Simulation summary

CsIBr$_6$ in No. 12 was studied in DFT (PBEsol), where its directionally averaged hole effective mass (harmonic mean) equals 0.346 m₀, its Hill-averaged shear modulus G$_H$ equals 4.63 GPa, its Hill-averaged Young's modulus equals 11.79 GPa, its energy relative to the P$\bar{1}$ phase equals 47.02 meV/atom and its polycrystalline Poisson's ratio ν (Hill average) equals 0.274.

Within DFT (PBEsol), zirconium dodecaboride in No. 225 (+2.4% equibiaxial strain in (111)) (remark: without LO-TO splitting) is found to have a highest-frequency Γ mode without LO–TO splitting of 1059 cm⁻¹. As measured, unstrained ZrB12 (Fm-3m) has a highest zone-centre phonon of 1090 cm⁻¹ (single crystal, polarised Raman scattering).

Ta$_2$Co$_3$NiSi$_4$ in No. 21 was studied in HSE06 hybrid DFT (remark: doubtful: the cell isn't fully relaxed), where its net magnetic moment μ equals 0.4 μ_B/atom.

Within DFT (PBEsol), GaPbIO6 in P312 is found to have a min. optical phonon freq. at Γ (imag. as negative) of 81.73 cm⁻¹, a mean clamped-ion dielectric constant of 4.683 and a mean long-wavelength refractive index of 2.164.

Within DFT (PBEsol), TiV2NiSi2 in R-3m (-4.5% biaxial strain in the (0001) plane) is found to have an average volume per atom of 15 Å³ per atom.

Within PET-OMat-S (machine-learned potential), NbRuCoAl$_9$ in No. 146 is found to have an average volume per atom of 15 Å³ per atom.

Within PET-OMat-S (machine-learned potential), VPt$_7$ in No. 225 is found to have a min. optical phonon freq. at Γ (imag. as negative) of 47.40 cm⁻¹.

Within PBE0, BaCrPO$_6$ in No. 149 is found to have a calculated band gap E$_g$ of 2.8 eV.

Within DFT (PBEsol), Ga$_2$Al$_3$BAs$_6$ in No. 8 (+2.4% equibiaxial strain in (010)) is found to have an average volume per atom of 22 Å³ per atom.

Within PET-OMAD-S (machine-learned potential), TaVPt$_8$ in No. 65 is found to have an average volume per atom of 15 Å³ per atom.

Within optB88-vdW, Ag2HgSnSSe3 in Cm is found to have an E$_f$ of -0.3 eV per atom.

NaLiCa$_2$Cl$_6$ in No. 146 was studied in vdW-DF2, where its calculated band gap E$_g$ equals 5.5 eV.

Within r²SCAN+D3(BJ), Rb$_2$LiAsF$_6$ in No. 225 (-1.2% [001] uniaxial strain) is found to have an average volume per atom of 14 Å³ per atom.

LaPd$_6$Sb in No. 123 was studied in r2SCAN meta-GGA, where its incompressibility equals 136 GPa.

BaNb2O6 in Pmma (-0.8% biaxial strain in the (010) plane) was studied in EV93 (remark: doubtful: the result may have an error that comes from the set-up or the analysis), where its CBM effective mass equals 0.67 m₀.

Zr$_4$PtSi$_4$ in No. 12 was studied in DFT (PBEsol), where its average volume per atom equals 17 Å³ per atom.

BaGe$_5$ in No. 191 was studied in r2SCAN meta-GGA, where its average volume per atom equals 23 Å³ per atom. Experimentally, BaGe5 (Imma) has a volume of 23.24 Å³/atom (293 K, diffraction).

Within DFT (PBEsol), BaPdAuGa in No. 160 is found to have an elastic Debye temperature θ$_D$ of 182.6 K.

Within HISS, GdMoO$_4$ in No. 141 is found to have a net magnetic moment μ of 1.3 μ_B/atom.

GdCoPb$_5$ in No. 123 (+2% equibiaxial strain in (001)) was studied in HSE06 hybrid DFT, where its mean density of states in a window of roughly ±0.2 eV centred on E$_F$ equals 0.463 states/eV per atom, its spin polarization ratio near the Fermi energy equals -8.78 %, its highest spin magnetic moment among all atomic sites equals 7.195 Bohr magnetons, its strain energy E$_s$ equals 3.777 meV/atom and its mean in-plane stress (negative in compression) equals 0.893 GPa.

Within DFT (PBEsol), RuPtAl$_2$ in No. 42 is found to have an E$_f$ of -0.9 eV per atom.

Within r2SCAN meta-GGA, AgCuAlInTe$_4$ in No. 82 is found to have an average volume per atom of 30 Å³ per atom.

Cr$_2$VNb$_2$N$_5$ in No. 2 (C2/m ordering) was studied in MACE-MPA-0 (machine-learned potential), where its average volume per atom equals 10 Å³ per atom.

A two-dimensional (2D) nanosheet of WMoO$_6$ (ε$_{biax}$ = -0.8% in plane) was studied in LDA+SOC, where its CBM effective mass equals 0.52 m₀.